{"formula": "TiMoRu6", "sg": "P4/mmm, #123", "xc": "LDA", "DOS within ~0.2 eV of EF [states/eV per atom]": 1.176}
{"formula": "La3Y2LuSb3Bi3", "sg": "Cm", "xc": "r2SCAN", "average volume per atom [Å3/atom]": 33.0}
{"formula": "Ga3AlP4", "sg": "P-43m", "xc": "PBEsol on HSE06 bands + SOC", "300 K electron mobility averaged over x, y and z [cm²/(V s)]": 271.4, "one-third of the trace of the hole mobility tensor at 300 K [cm²/(V s)]": 183.9}
{"formula": "Cs2Y2MgZnSe6", "sg": "Amm2, #38", "xc": "PBEsol", "bulk modulus [GPa]": 25}
{"formula": "ZnVO3", "sg": "Cmcm, #63", "xc": "HSE06", "computed Eg [eV]": 3.88}
{"formula": "Al2PAs", "sg": "P-4m2, #115", "case": "-1.2% uniaxial strain along [001]", "xc": "PET-MAD-S 1.6 (machine-learned potential)", "energy relative to the unstrained structure [meV atom⁻¹]": 0.708, "uniaxial stress (+ tensile, − compressive) [GPa]": -0.884}
{"formula": "TaNb2Mn3", "sg": "P4/mmm, #123", "xc": "HSEsol", "remark": "without LO-TO splitting", "top zone-centre optical mode [1/cm]": 337}
{"formula": "AuGaTe2", "sg": "I-42d, #122", "xc": "PBEsol", "GH [GPa]": 16.92, "Young's modulus (Voigt–Reuss–Hill average) [GPa]": 46.07, "c11 [GPa]": 70.01, "c12 [GPa]": 48.85, "c13 [GPa]": 48.18, "c33 [GPa]": 67.74}
{"formula": "Ge3Si", "sg": "R3m, #160", "case": "-1% biaxial strain in the (0001) plane", "xc": "GFN1-xTB (tight binding)", "energy relative to the unstrained structure [meV atom⁻¹]": 2.258, "mean in-plane stress σ∥ (positive = tensile) [GPa]": -1.536}
{"formula": "YNiAs", "sg": "P63/mmc", "xc": "TPSS", "DOS within ~0.2 eV of EF [states/eV per atom]": 0.423}
{"formula": "ScGaCO", "sg": "R-3m, #166", "xc": "PBEsol", "θD^el [K]": 676.7}
{"formula": "titanium monoaluminide (TiAl)", "sg": "Fd-3m, #227", "xc": "vdW-DF2", "remark": "without LO-TO splitting", "top zone-centre optical mode [1/cm]": 269}
{"formula": "SrZrRhAl", "sg": "F-43m, #216", "xc": "TASK", "effective mass of electrons [mₑ]": 0.25}
{"formula": "CsRbInGaO4", "sg": "I-4", "xc": "MACE-MPA-0 (machine-learned potential)", "θD^el [K]": 230.9}
{"formula": "HfTi2InB", "sg": "P4/mmm", "xc": "r2SCAN", "out-of-plane (c-axis) ρλ product [10⁻¹⁶ Ω m²]": 15.12}
{"formula": "MoVSe4", "sg": "P-6m2, #187", "xc": "mBEEF", "computed Eg [eV]": 0.18}
{"formula": "FeRuPt4", "sg": "Cmmm, #65", "xc": "SevenNet-l3i5 (machine-learned potential)", "Γ-point frequency of the computational cell's topmost phonon branch [1/cm]": 228.9}
{"formula": "zinc-blende SiGe", "case": "-1% biaxial strain in the (110) plane", "xc": "PBEsol", "average volume per atom [Å3/atom]": 20.9}
{"formula": "Sr2As2O2Se3", "sg": "C2/m, #12", "xc": "r2SCAN", "average volume per atom [Å3/atom]": 22.3}
{"formula": "Pd6AgAu3Sn2", "sg": "Cm, #8", "xc": "AM05", "remark": "doubtful: it includes the strain energy of another functional's geometry", "Pd3Ag2Sn–Pd3Au2Sn mixing energy (Cmmm endmembers as reference) [meV atom⁻¹]": -3.625}
{"formula": "cobalt monosilicide (CoSi)", "sg": "Pnma, #62", "case": "+2.4% biaxial strain in the (001) plane", "xc": "PBEsol", "remark": "without LO-TO splitting", "top zone-centre optical mode [1/cm]": 424, "expt.": "unstrained CoSi (P213): highest zone-centre phonon = 420 cm⁻¹ (single crystal, infrared reflectivity)"}
{"formula": "Li2CaSe2", "sg": "P-3m1, #164", "xc": "DD-PBE0", "computed Eg [eV]": 4.28}
{"formula": "Ba4SiGeS4Se4", "sg": "Pm, #6", "xc": "r2SCAN+rVV10", "enthalpy of formation [eV atom⁻¹]": -1.79}
{"formula": "La2Pd2GaAs", "sg": "P-6m2, #187", "xc": "r2SCAN", "out-of-plane (c-axis) ρλ product [10⁻¹⁶ Ω m²]": 18.25}
{"formula": "Ta2PdSi2", "sg": "Immm, #71", "xc": "mBEEF", "average volume per atom [Å3/atom]": 14.7}
{"formula": "Rb2PdF5", "sg": "P4/mmm", "case": "+2.4% biaxial strain in the (100) plane", "xc": "r2SCAN", "lowest optical phonon frequency at Γ (imaginary shown as negative) [1/cm]": 44.97}
{"formula": "LaPtSb", "sg": "I41md", "xc": "r2SCAN", "out-of-plane (c-axis) ρλ product [10⁻¹⁶ Ω m²]": 64.41}
{"formula": "AgSn4", "sg": "Ccce, #68", "xc": "optB88-vdW", "DOS within ~0.4 eV of EF [states/eV per atom]": 0.477}
{"formula": "Co2ZrGe2", "sg": "I4/mmm", "case": "+0.8% biaxial strain in the (110) plane", "xc": "r2SCAN", "DOS within ~0.2 eV of EF [states/eV per atom]": 0.529, "energy relative to the unstrained structure [meV atom⁻¹]": 2.041, "mean in-plane stress σ∥ (positive = tensile) [GPa]": 2.744}
{"formula": "Ag2HgSiS2Se2", "sg": "Fmm2, #42", "xc": "r2SCAN+SOC", "average volume per atom [Å3/atom]": 24.0}
{"formula": "YCuOSe", "sg": "P4/nmm, #129", "case": "at 10 GPa", "xc": "r2SCAN", "lowest optical phonon frequency at Γ (imaginary shown as negative) [1/cm]": 84.75, "relative permittivity εr (electronic contribution, averaged over directions)": 7.148, "static refractive index n(0) averaged over directions": 2.674, "double refraction (ne − no)": -0.184}
{"formula": "GeSi5", "sg": "C2/m, #12", "case": "on the lattice of SnSi5", "xc": "optB88-vdW", "computed direct band gap [eV]": 0.816}